Task: estimate the DFT (LDA) result for Ge2ZrSnO6 (space group P4/mmm).
Answer: mean electron effective mass 0.28 electron masses

Q: What does hybrid DFT (HSE06) give for CdHgZn2Te4 (space group Pm) (under biaxial strain of +1.2% in the (001) plane)?
A: The longest distance from Te to its first shell of neighbours is 2.852 Å and the strain normal to the (001) plane is -0.982 %.

Task: estimate the PET-MAD-S 1.6 (machine-learned potential) result for Zr5Si2C3 (space group R-3m) (remark: without LO-TO splitting).
Answer: highest zone-center phonon frequency 626 cm⁻¹

Q: What does optB88-vdW give for C5H13Cl3N2Mn (space group P2_1)?
A: The largest spin moment on one atom is 4.447 μB.

Q: What does DFT (r2SCAN) give for Ti2HfMoC4 (space group C2/m)?
A: The mean distance from the Hf site to its 6 nearest neighbours is 2.246 Å.

Task: estimate the r2SCAN+rVV10 result for CaNi2Pd2Pb6 (space group Amm2).
Answer: density of states within about 0.4 eV of the Fermi level 0.511 states/eV per atom

Task: estimate the DFT (r2SCAN) result for TlRbSn2O3 (space group R-3m).
Answer: onset of strong absorption (10 per μm) 1.945 eV, reflectance at 589 nm 28.66 %, refractive index at 589 nm 2.989, extinction coefficient at 589 nm 0.920, refractive index at 193 nm 1.579 and extinction coefficient at 193 nm 1.186

Task: estimate the MACE-MPA-0+D3(BJ) (machine-learned potential) result for LiZrRhSi (space group F-43m).
Answer: lowest optical phonon at the zone centre (negative if imaginary) 183.9 cm⁻¹

Task: estimate the DFT (LDA) result for a sheet of TaS2 (-2.4% uniaxial strain in its plane, at right angles to a shortest lattice vector).
Answer: work function 6.18 eV

Q: What does MACE-MPA-0 (machine-learned potential) give for Fe2Ir5Si (space group Pbam) (remark: not the ground state)?
A: The formation energy is -0.18 eV per atom.

Measurements on C2H12N12O4 (C2/c) at ambient pressure find a volume of 9.21 Å³/atom (173 K, diffraction).
Q: What does r2SCAN+D4 give for C2H12N12O4 (space group C2/c) (at 4 GPa)?
A: The volume is 8.0 Å³ per atom.

Task: estimate the DFT (LDA) result for CeSeF (space group P6_3/mmc) (lattice fixed to that of CeSF).
Answer: density of states within about 0.2 eV of the Fermi level 3.457 states/eV per atom, spin polarisation near the Fermi level 90.47 % and largest spin moment on one atom 0.864 μB

Task: estimate the DFT-PBEsol result for Ba4SSe3 (space group R-3m).
Answer: volume 34.2 Å³ per atom

Q: What does HSE12s give for Mg4PtRh (space group Cmmm)?
A: The calculated band gap is 0.00 eV.

Q: What does DFT-PBEsol give for La2FePdGe4 (space group Amm2) (ferromagnetic)?
A: The volume is 19.7 Å³ per atom.

Q: What does PET-OMAD-S (machine-learned potential) give for Na2HgSnSSe3 (space group Cm) (remark: without LO-TO splitting)?
A: The highest zone-center phonon frequency is 307 cm⁻¹.

Q: What does SevenNet-0 (machine-learned potential) give for KNaCu2C4 (space group P4/mmm)?
A: The lowest optical phonon at the zone centre (negative if imaginary) is 21.47 cm⁻¹.

Task: estimate the rVV10 result for face-centered cubic Rn (initialized in the R-3m phase).
Answer: calculated smallest direct gap 4.304 eV

When Al2O3 (C2/m) is measured, a = 11.854, b = 2.904, c = 5.622 Å (neutron powder diffraction, on the paper's own axes). When unstrained Al2O3 (θ, C2/m) is measured, the density is 3.56 g/cm³ (293 K).
Q: What does hybrid DFT (HSE06) give for theta-aluminum oxide (space group C2/m) (+1.2% axial strain in the [100] direction)?
A: The lattice constant a is 11.94 Å, the lattice constant b is 2.901 Å, the lattice constant c is 5.596 Å, the density is 3.602 g/cm³, the mean distance to the nearest neighbour is 1.785 Å and the shortest distance from O to its first shell of neighbours is 1.753 Å.

Q: What does PET-MAD-S 1.6 (machine-learned potential) give for BaCaBi (space group P4/nmm)?
A: The shear modulus (Hill average) is 16.48 GPa, the Young's modulus (Hill average) is 40.78 GPa, the elastic constant C11 is 44.20 GPa, the elastic constant C12 is 15.97 GPa, the elastic constant C13 is 13.87 GPa and the elastic constant C33 is 58.52 GPa.

Task: estimate the r2SCAN50 result for LiAuCl2 (space group R-3m).
Answer: calculated band gap 7.17 eV

Q: What does DFT (r2SCAN) give for La2Au2AlInGa4 (space group Pmm2)?
A: The lattice constant a is 4.383 Å, the lattice constant b is 4.398 Å, the lattice constant c is 11.07 Å, the density is 8.504 g/cm³ and the mean distance to the nearest neighbour is 2.705 Å.

Task: estimate the DFT-PBEsol result for Au6In2Ge (space group C2/m) (lattice fixed to that of Au6In2Ag).
Answer: mean distance to the nearest neighbour 2.844 Å and mean distance from the Ge site to its 10 nearest neighbours 2.877 Å

When unstrained Mo3Te4 (R-3) is measured, the volume is 24.94 Å³/atom (293 K, diffraction).
Task: estimate the DFT (r2SCAN) result for Chevrel-phase Mo3Te4 (-2% axial strain in the [0001] direction).
Answer: volume 26.3 Å³ per atom